Simulation summary

Task: estimate the revPBE+D3 result for CdSiP2 [I-42d].
Answer: volume 20.5 Å³ per atom

Task: estimate the r2SCAN result for bowieite (rhodium(III) sulfide).
Answer: volume 15.8 Å³ per atom
Experimentally, Rh2S3 (Pbcn) has a volume of 15.54 Å³/atom (diffraction).

Q: What does PBE give for FLiBe [R-3, No. 148]?
A: The volume is 11.3 Å³ per atom.
In the lab, Li2BeF4 (R-3) shows a volume of 10.82 Å³/atom (diffraction).

Task: estimate the r²SCAN+D3 result for claudetite I (arsenic trioxide).
Answer: volume 15.5 Å³ per atom
As measured, it has a volume of 16.25 Å³/atom (100 K, diffraction).

Task: estimate the r²SCAN+D3 result for pyrite-type NiS2 [Pa-3].
Answer: volume 15.1 Å³ per atom
In the lab, it shows a volume of 15.24 Å³/atom (135 K, diffraction).

Q: What does r²SCAN+D4 give for defect chalcopyrite mercury gallium selenide?
A: The volume is 25.7 Å³ per atom.

Task: estimate the HSEsol result for chalcopyrite CuInSe2 [I-42d].
Answer: volume 24.0 Å³ per atom
Experiment gives CuInSe2 (I-42d) a volume of 24.26 Å³/atom (diffraction).

Q: What does r2SCAN give for LuAu2 [I4/mmm, No. 139]?
A: The volume is 19.8 Å³ per atom.

Task: estimate the PET-MAD (a learned potential that was trained on r²SCAN), at its own relaxed structure and not DFT's result for zinc-blende gallium antimonide [F-43m, No. 216].
Answer: volume 28.9 Å³ per atom

Q: What does r²SCAN+rVV10 give for barium azide [P21/m, No. 11]?
A: The volume is 15.9 Å³ per atom.

Q: What does r²SCAN+rVV10 give for Cr5B3 [I4/mcm, No. 140]?
A: The volume is 9.0 Å³ per atom.
Experimentally, it has a volume of 9.18 Å³/atom (diffraction).

Task: estimate the HSE06 result for NbN [Fm-3m].
Answer: volume 10.5 Å³ per atom
Experimentally, it has a volume of 10.50 Å³/atom (diffraction).

Q: What does vdW-DF2 give for Zr5Ge3 [P63/mcm, No. 193]?
A: The volume is 21.2 Å³ per atom.

Task: estimate the RPBE result for tetragonal thallium monoselenide [I4/mcm, No. 140].
Answer: volume 33.4 Å³ per atom
In experiments on TlSe (I4/mcm), the volume is 28.02 Å³/atom (diffraction).

Task: estimate the revPBE result for Li3BO3 [P21/c].
Answer: volume 9.3 Å³ per atom
In experiments on it, the volume is 8.74 Å³/atom (diffraction).

Q: What does optB86b-vdW give for perite (PbBiO2Cl)?
A: The volume is 19.6 Å³ per atom.
Experiment gives it a volume of 19.49 Å³/atom (diffraction).

Q: What does PBE+D3 give for alpha-InCl [P213]?
A: The volume is 28.7 Å³ per atom.
Experimentally, it has a volume of 29.56 Å³/atom (diffraction).

Task: estimate the LDA result for tetragonal Na3PS4 [P-421c].
Answer: volume 19.7 Å³ per atom
Experimentally, it has a volume of 21.44 Å³/atom (300 K, diffraction).

Q: What does r²SCAN-L give for D024 TiNi3?
A: The volume is 11.6 Å³ per atom.
As measured, TiNi3 (P63/mmc) has a volume of 11.67 Å³/atom (diffraction).

Task: estimate the B3LYP result for K3NaSn3Se8 [P4/nbm].
Answer: volume 34.2 Å³ per atom

Task: estimate the BLYP result for Nb2CAs MAX phase.
Answer: volume 15.1 Å³ per atom

Task: estimate the revTPSS result for Pd2Al [Pnma, No. 62].
Answer: volume 14.2 Å³ per atom

Q: What does MS2 give for Ba2GaSe4 [P21/c, No. 14]?
A: The volume is 30.9 Å³ per atom.

Q: What does optB88-vdW give for o-Fe7C3 [Pnma, No. 62]?
A: The volume is 9.1 Å³ per atom.
In experiments on it, the volume is 9.31 Å³/atom (diffraction).